DFT results

GaInSb2 in P3m1, no. 156 (+1% equibiaxial strain in (0001)) was studied in PET-OMat-S+D3(BJ) (machine-learned potential), where its lowest optical-branch frequency at the BZ center (negative for an imaginary mode) equals 28.88 cm-1.
Within DFT (PBEsol), AgH2OCl in Cmcm, no. 63 is found to have a mass per unit volume of 4.061 g/cm3, a mean nearest-neighbour distance of 1.497 Å, a length of lattice vector a of 7.751 Å, a cell parameter along the b axis of 8.396 Å, a cell length c of 8.109 Å and a ⟨d⟩ from the Ag site to its 2 NNs of 2.386 Å.
Within DFT (PBE), Ga2CdO4 in I-4, no. 82 (P = 4 GPa) is found to have a hole effective mass (harmonic mean over directions) of 0.767 m_e.
TaHfB2 in P4/mmm, no. 123 was studied in MACE-MPA-0 (machine-learned potential), where its ΔE_f equals -0.56 eV/atom.
SnHfPb2O6 in Amm2, no. 38 was studied in DFT (PBEsol), where its mean atomic volume equals 13.9 Å3/atom.
Within DFT (PBE), LiRbGe2 in Imm2, no. 44 (remark: doubtful: it includes the strain energy of another functional's geometry) is found to have a ΔE_f of 0.11 eV/atom.
Co3IrRu3 in P3m1, no. 156 (uniaxially strained by -1% along [0001]) was studied in DFT (PBE), where its mean transverse normal strain equals 0.239 %.
Within DFT (PBEsol), InSc3N4 in P-43m, no. 215 (-1% equibiaxial strain in (111)) is found to have a calculated E_gap of 2.11 eV.
GeSi9 in R3m, no. 160 (+1.5% equibiaxial strain in (0001)) was studied in DFT (PBEsol), where its hole effective mass (harmonic mean over directions) equals 0.209 m_e.
RuSi2 in Fm-3m, no. 225 was studied in DFT (PBEsol), where its DOS within ~0.2 eV of E_F equals 0.754 states/eV per atom and its avg. Fermi velocity v_F equals 5.649 10⁵ m/s.
GeBi2Se2Te2 in I-4m2, no. 119 was studied in DFT (PBE), where its mean atomic volume equals 30.7 Å3/atom.
Within r2SCAN meta-GGA, CuSiO3 in Pmn21, no. 31 (remark: doubtful: it relaxed to a cell whose proportions differ from the given one's by over 8%) is found to have a DOS within ~0.2 eV of E_F of 0.295 states/eV per atom.
Within DFT (PBE), wurtzite MgTe in P63mc, no. 186 (P = 1.5 GPa) is found to have a mean atomic volume of 33.1 Å3/atom. When MgTe (P63mc) at ambient pressure is measured, the volume is 32.42 Å³/atom (diffraction).
Co2Fe2Mn in Fmmm, no. 69 (-2% equibiaxial strain in (001)) was studied in DFT (PBE), where its total magnetic moment per atom equals 1.75 μ_B/atom.
Within DFT (PBE), AlGaAsP in Pm, no. 6 (uniaxially strained by -3% along [010]) is found to have an electron band mass of 0.31 m_e.
Within PET-OMAD-S (machine-learned potential), HgCdSSe in R3m, no. 160 (-3% equibiaxial strain in (0001)) is found to have a mean atomic volume of 25.8 Å3/atom.
In2BaSi2 in P4mm, no. 99 was studied in PET-OMat-S (machine-learned potential), where its lowest optical-branch frequency at the BZ center (negative for an imaginary mode) equals 51.40 cm-1.
Within PET-OMat-S (machine-learned potential), Mn4Li4PAs3 in P4mm, no. 99 is found to have a mean atomic volume of 14.6 Å3/atom.
IrCo2 in I4/mcm was studied in DFT (PBE), where its total magnetic moment per atom equals 1.27 μ_B/atom.
Within HSE06 hybrid DFT, AgScOS in I-4m2, no. 119 is found to have a calculated lowest direct bandgap of 1.992 eV.
Within r2SCAN meta-GGA, Li2ClBr in P3m1, no. 156 (+2% biaxial strain in (0001), no Poisson relaxation) is found to have a total energy per atom referenced to zero strain of 2.896 meV/atom and a direction-averaged in-plane stress σ_ip (positive for tension) of 0.975 GPa.
Within DFT (PBEsol), ScBN2 in P4/mmm (remark: without LO-TO splitting) is found to have a top zone-centre optical mode of 720 cm-1.
Within rigid-ion Morse (force field), TiZrBa2O6 in Pmm2, no. 25 (P = 12 GPa) (remark: doubtful) is found to have a mean atomic volume of 13.0 Å3/atom.
TiWMoHfO8 in Pmmm, no. 47 (-1% equibiaxial strain in (100)) was studied in DFT (PBE), where its spin polarisation near the Fermi level equals 37.57 %, its largest on-site spin moment equals 1.512 μ_B, its total energy per atom referenced to zero strain equals 2.644 meV/atom and its direction-averaged in-plane stress σ_ip (positive for tension) equals -3.292 GPa.